Calculated properties

## HfRh5Ni2 in I4/mmm
PET-OMat-S (machine-learned potential) results
remark: without LO-TO splitting
top optical phonon: 243 cm-1

## NS2 in No. 204
HSE06+D3(BJ) results
calculated band gap: 0.8 eV

## C4H12Br6O4Ta2 in P-1
rev-vdW-DF2 results
remark: doubtful
hole mass (harmonic mean over directions): 5.384 m_e

## MnFe11Pt2Pd2 in Amm2, -2.4% biaxial strain in the (100) plane
GGA-PBEsol results
lattice constant a: 3.928 Å
lattice constant b: 14.56 Å
lattice constant c: 6.861 Å
density: 10.77 g/cm³
mean distance to the nearest neighbour: 2.480 Å
shortest distance from Pd to its first shell of neighbours: 2.490 Å

## C5H6O2 in P21/c, at 4.5 GPa
r2SCAN+D3(BJ) results
volume: 7 Å³/atom
expt.: C5H6O2 (P21/c) at ambient pressure: volume 9.14 Å³/atom (163 K, diffraction)

## NiTa4 in No. 87
r²SCAN results
volume: 17 Å³/atom

## Co4Ir2WMo in No. 38
r²SCAN results
density of states within about 0.2 eV of the Fermi level: 0.492 states/eV per atom
spin polarisation near the Fermi level: 15.18 %
largest spin moment on one atom: 1.307 μB

## Sn3HfSSe7 in No. 156
r2SCAN+D3(BJ) results
energy of formation: -0.7 eV/atom